DFT results

YAlO3 (space group Pbcm) was studied in r2SCAN meta-GGA, where its volume equals 10.1 Å³/atom. In the lab, YAlO3 (P63/mmc) shows a volume of 12.34 Å³/atom (diffraction).
MgZr8Al2Pb4N4 (space group #6) was studied in DFT (PBEsol), where its volume equals 18.9 Å³/atom.
Au7In8Se16I (space group #25) was studied in HSEsol, where its volume equals 28.9 Å³/atom.
Within r2SCAN+rVV10, beta-gallium(II) telluride is found to have a volume of 30.4 Å³/atom. In experiments on GaTe (C2/m), the volume is 29.94 Å³/atom (diffraction).
UB6O12 (space group #7) was studied in r2SCAN meta-GGA, where its volume equals 12.5 Å³/atom.
FeCoB8 (space group #10) was studied in r2SCAN meta-GGA, where its volume equals 7.2 Å³/atom.
Within r2SCAN meta-GGA, Zn4TiGe2SiN8 (space group #1) is found to have a volume of 11.3 Å³/atom.
hexagonal Sb2Te (space group P-3m1) was studied in r2SCAN+D4, where its volume equals 32.0 Å³/atom.
Si3As4O12 (space group I-43d) was studied in r2SCAN meta-GGA, where its volume equals 14.3 Å³/atom.
Lu15ScTi7GeO40 (space group #1) was studied in r2SCANh, where its volume equals 13.8 Å³/atom.
Within r2SCAN+rVV10, Sr3Pu2O7 (space group #36) is found to have a volume of 16.2 Å³/atom.
Within r2SCAN meta-GGA, Ba2ZnGaAsO3 (space group #14) is found to have a volume of 18.4 Å³/atom.
Within r2SCAN meta-GGA, Mo3NTe3 (space group #148) is found to have a volume of 27.2 Å³/atom.
Al4Si33C36 (space group #156) (no spin) was studied in r2SCAN meta-GGA, where its volume equals 10.4 Å³/atom.
Y2TeO6 (space group #150) was studied in r2SCAN meta-GGA, where its volume equals 13.7 Å³/atom. In the lab, Y2TeO6 (P212121) shows a volume of 13.08 Å³/atom (293 K, diffraction).
Sr2ZrMoO6 (space group #14) was studied in r2SCAN meta-GGA, where its volume equals 13.3 Å³/atom.
Mg3Cu2Be (space group #227) was studied in r2SCAN meta-GGA, where its volume equals 15.1 Å³/atom.
Sc2N (space group #166) was studied in r2SCAN meta-GGA, where its volume equals 16.0 Å³/atom.
Bi3O2S3 (space group #139) was studied in r2SCAN+D4, where its volume equals 20.6 Å³/atom. Measurements on it find a volume of 20.31 Å³/atom (diffraction).
Within r2SCAN+rVV10, InNb3O6 (space group #189) is found to have a volume of 15.4 Å³/atom.
Th8Zn5Ga3Si10 (space group #156) was studied in r2SCAN meta-GGA, where its volume equals 20.9 Å³/atom.
Within r2SCAN meta-GGA, Ta3B4As (space group #187) is found to have a volume of 11.0 Å³/atom.
kyawthuite (bismuth antimonate) was studied in r2SCAN+rVV10, where its volume equals 12.9 Å³/atom. Experiment gives BiSbO4 (C2/c) a volume of 12.86 Å³/atom (293 K, diffraction).
LiIn2SbN4 (space group #31) was studied in r2SCAN+rVV10, where its volume equals 14.3 Å³/atom.